HSE gives Ti4AuSiC2 (P-6m2) a theoretical energy band gap of 0.00 eV.
HSEsol gives cubic ZrRuAl2 (F-43m) a theoretical energy band gap of 0.64 eV.
DD-r2SCANH+SOC gives rhombohedral GaAl3BAs5 (R3m) ((0001)-plane biaxial strain: +1.5%, cell clamped out of plane) a theoretical energy band gap of 0.74 eV.
HSEsol predicts that MnPt5 (Cmmm) has a theoretical energy band gap of 0.00 eV.
As measured, unstrained InN (wurtzite, P63mc) has a band gap of 0.69 eV (298 K). LDA (VWN) predicts that wurtzite InN (P63mc) (-1.6% uniaxial strain along [11-20]) has a theoretical energy band gap of 0.00 eV.
HSE gives Cs2Sr2PBi (P4mm) (-1.5% biaxial strain in the (100) plane) a theoretical energy band gap of 1.56 eV.
HISS gives rhombohedral RbCd2BO3BrCl (R3) a theoretical energy band gap of 4.98 eV.
HSE gives tetragonal CaCu2SiTe4 (I-42m) a theoretical energy band gap of 1.77 eV.
When LuVO4 (I41/amd) is measured, the band gap is 3.87 eV (luminescence excitation spectra). vdW-DF2 predicts that scheelite-type LuVO4 (I41/a) has a theoretical energy band gap of 2.32 eV.
M08-HX gives orthorhombic CdZn3SeTe3 (Amm2) (+0.5% biaxial strain parallel to (010)) a theoretical energy band gap of 4.20 eV.
HSE predicts that Ag3Al5 (P4mm) has a theoretical energy band gap of 0.00 eV.
AM05 predicts that orthorhombic SrHfPt2 (Cmmm) has a theoretical energy band gap of 0.00 eV.
GGA-PBEsol predicts that hexagonal ZrNi2Zn3 (P6/mmm) has a theoretical energy band gap of 0.00 eV.
HSE gives trigonal In3AsSb2 (P3m1) a theoretical energy band gap of 0.00 eV.
CAM-B3LYP gives hexagonal ordered Na0.5Li0.5O (P63/mmc) a theoretical energy band gap of 7.01 eV.
HSEsol gives trigonal Ta2ZrTiN4 (P3m1) a theoretical energy band gap of 0.00 eV.
In experiments on LaRu2As2 (I4/mmm), the band gap is 0 eV (a metal, no gap). HSE predicts that tetragonal LaRu2As2 (I4/mmm) has a theoretical energy band gap of 0.00 eV.
LAK gives triclinic CuAgIn2S2Se2 (P1) a theoretical energy band gap of 0.63 eV.
Experiment gives Bi2S3 (orthorhombic, Pnma) a band gap of 1.3 eV. HSE gives monoclinic Bi2S3 (P21/m) (remark: doubtful: it relaxed to a cell whose proportions differ from the given one's by over 8%) a theoretical energy band gap of 2.11 eV.
GW (G₀W₀@HSE06) predicts that rhombohedral HfSeH2 (R3m) (-1.5% biaxial strain parallel to (0001)) has a theoretical energy band gap of 1.39 eV.
sX-LDA gives orthorhombic BaO2 (Cmcm) a theoretical energy band gap of 3.93 eV.
HSE gives orthorhombic ordered Hg0.5Cd0.5Se (Pmc21) a theoretical energy band gap of 0.70 eV.
HSE12s gives cubic GaP2 (Pa-3) (fixed SiP2 cell) a theoretical energy band gap of 0.00 eV.
HSE gives tetragonal FeNi3Al4 (P4/mmm) (-2.4% biaxial strain parallel to (100)) a theoretical energy band gap of 0.00 eV.
HSE gives orthorhombic RuIrNi2Al4 (Pmm2) a theoretical energy band gap of 0.00 eV.
r²SCAN gives monoclinic Mg2Zn2Se3Te (Pm) a theoretical energy band gap of 1.96 eV.
GGA-PBEsol gives rhombohedral Na4HgP2 (R-3m) a theoretical energy band gap of 0.92 eV.
HSEsol gives monoclinic Sn2Pt2S7Te (Cm) (under +1.8% shear between [001] and [010]) a theoretical energy band gap of 1.08 eV.
r²SCAN predicts that spinel CdRh2O4 has a theoretical energy band gap of 1.26 eV.
DFT-LDA predicts that Y2SbTe (P4/mmm) has a theoretical energy band gap of 0.00 eV.
DFT-LDA predicts that monoclinic IrBr3 (C2/m) has a theoretical energy band gap of 1.25 eV.
HSE03+SOC gives tetragonal YPd2P2 (P4/mmm) a theoretical energy band gap of 0.00 eV.